First-principles data

| crystal | symmetry | case | measured | method | volume [Å³/atom] |
|---|---|---|---|---|---|
| Zn3HgW2O8 | P1 | - | - | MACE-MPA-0+D3(BJ) (machine-learned potential) | 15 |
| Cd2HgSeTe2 | Imm2, orthorhombic | - | - | Stillinger-Weber (force field) | 32 |
| InN2Sc | R3m, rhombohedral | -0.75% uniaxial strain along [0001] | - | PET-MAD-S 1.6+D3(BJ) (machine-learned potential) | 15 |
| Pd3Al2 | I4/mmm | - | - | HSE06 | 14 |
| GaNbO4 | F-43m, cubic | - | GaNbO4 (C2): volume = 12.59 Å³/atom (diffraction) | r²SCAN | 25 |
| In3NbO4 | Imm2 | - | - | PBEsol | 19 |
| GeSi3 | I-42d, tetragonal | - | - | Tersoff (force field) | 21 |
| CaS3Sn2 | I4/mmm, tetragonal | +1.5% uniaxial strain along [100] | - | HSE06 | 24 |